First-principles data

Q: What does HSE06 hybrid DFT give for lanarkite-type Pb₂MoO₅?
A: The computed energy band gap is 3.78 eV.
As measured, it has a band gap of 4.25 eV (single crystal, optical absorption edge).

Task: estimate the r2SCAN meta-GGA result for Heusler Ni₂MnSb (111) [Fm3̄m].
Answer: vacuum work function 4.85 eV

Q: What does r2SCAN meta-GGA give for Li₃SbSe₄ [I4̄2m]?
A: The B_0 is 27 GPa.

Q: What does r2SCAN meta-GGA give for SrRuO₄ (001) [I4₁/a]?
A: The ionisation energy is 5.36 eV.

Q: What does G0W0@r2SCAN, before the exciton give for Na₂O [Fm3̄m]?
A: The one-shot GW bandgap before subtracting the exciton binding energy is 4.61 eV.

Task: estimate the derived from the RPA on the spins' coupling (on r2SCAN+U's orbitals) result for CsMnCrF₆ [Imma].
Answer: RPA stabilisation of the most favourable antiparallel state with respect to the ferromagnet 6 meV per magnetic atom

Q: What does r2SCAN meta-GGA give for Cr3NbS8 [R-3m]?
A: The B_0 is 51 GPa.

Q: What does r2SCAN+rVV10 give for CsSc(SeO₄)₂ [P3̄]?
A: The ΔE_f is -1.70 eV per atom.

Q: What does r2SCAN meta-GGA give for ZrTi₂Ni (021) [Cmcm] (nonmagnetic calculation)?
A: The vacuum work function is 3.59 eV.

Q: What does linear response in PBEsol give for δ-Ni₃Sb?
A: The electron-phonon coupling strength is 0.21.

Task: estimate the rev-vdW-DF2 result for As2TeS2 [C2/m].
Answer: net spin moment 0.00 Bohr magnetons per atom

Task: estimate the PBEsol+DMFT at 600 K with a fixed double counting result for Mn2Co2Al7 [C2/m].
Answer: magnetic-ion share of the DMFT DOS at the gap edge where that share is smaller (0 if gapless or if a wide band sets the gap) 0.00 % and DMFT average long-lived local moment per Mn atom 1.69 μ_B